First-principles data

r2SCAN gives Cs5Hg19 [I4/m] an average volume per atom of 33.5 A^3/atom. In the lab, it shows a volume of 31.39 Å³/atom (diffraction).

r2SCAN+U predicts that Rb<sub>3</sub>Cu<sub>2</sub>HgF<sub>9</sub> [C2] has an average volume per atom of 15.3 A^3/atom.